Computed values

## Zr5RuSb3 (0001) (space group P63/mcm, no. 193)
r2SCAN results
E_vac − EF: 3.39 eV

## Zr3OS5 (space group Cm, no. 8)
r2SCAN+rVV10 results
cell volume per atom: 21.8 Å³ per atom

## NiAs-type MnSe (space group P63/mmc)
r2SCAN, at 300 K with vibrations results
r2SCAN volume at 300 K including vibrational effects: 20.05 Å³ per atom
experimental value: MnSe (P63mc): volume = 24.70 Å³/atom (diffraction)

## MgHfTe2Br2 (space group P-3m1, no. 164)
r2SCAN+D4 results
G: 13 GPa
E-modulus: 32 GPa

## Na2LiTaNb2O6 (0001) (space group R3m, no. 160)
r2SCAN results
E_surf: 1.02 J m-2

## VSiB (space group Cmcm, no. 63)
PBEsol results
G: 199 GPa
E-modulus: 467 GPa

## BePt2S3 (space group I-4m2, no. 119)
HSE06 results
calculated lowest direct bandgap: 2.31 eV
calculated band gap with SOC: 1.87 eV
crystal density: 7.97 g/cm³
signed distance to the hull of all other phases (positive above): 19 meV atom⁻¹

## alpha-GeTe (space group R3m)
HSEsol results
calculated band gap: 0.64 eV
experimental value: optical gap = 0.8 eV (crystalline, approximate absorption edge, probably Burstein-shifted above the true gap)